DFT results

DFT-r2SCAN run on Ni12Fe5La2 in R32 finished: volume per atom = 13.2 Å3/atom
r²SCAN+U run on Mn2KF6 in Fm-3m finished: volume per atom = 14.4 Å3/atom
r²SCAN+U run on UMnO4 in Imma finished: volume per atom = 13.0 Å3/atom; vs measured: volume = 13.06 Å³/atom (diffraction)
DFT-PBE run on La4B7C9 in Imm2 finished: volume per atom = 11.5 Å3/atom
DFT-r2SCAN run on TiO2H in R3m finished: volume per atom = 9.4 Å3/atom
DFT-PBE run on NbSiAs in P4/nmm finished: volume per atom = 16.3 Å3/atom; vs measured: volume = 16.04 Å³/atom (diffraction)
r²SCAN+rVV10 run on 1T-NiLi2O2 finished: volume per atom = 8.2 Å3/atom; vs measured: NiLi2O2 (Immm): volume = 9.39 Å³/atom (diffraction)
DFT-PBE run on Rh5Ta3B2 in P4/mbm finished: volume per atom = 13.6 Å3/atom
DFT-HSE06 run on SrHCl in P4/nmm finished: volume per atom = 19.7 Å3/atom; vs measured: volume = 19.55 Å³/atom (diffraction)
HSE06+D3 run on Mg(PO2F2)2·2H2O in P-1 finished: volume per atom = 11.0 Å3/atom
DFT-r2SCAN run on TiIrZnAl in F-43m finished: volume per atom = 14.3 Å3/atom
DFT-r2SCAN run on KNaFeO5P in Pbcn finished: volume per atom = 12.9 Å3/atom
r²SCAN+U+rVV10 run on NiKCl3 in Pnma finished: volume per atom = 21.8 Å3/atom; vs measured: NiKCl3 (P63cm): volume = 23.80 Å³/atom (diffraction)
r²SCAN+U run on MnNaRb2Cl6 in P2_1/c finished: volume per atom = 26.8 Å3/atom
r²SCAN+rVV10 run on TaNa3Te4 in P-43m finished: volume per atom = 51.8 Å3/atom
DFT-PBE run on Li4Y3Mg2Si5 in Immm finished: volume per atom = 18.6 Å3/atom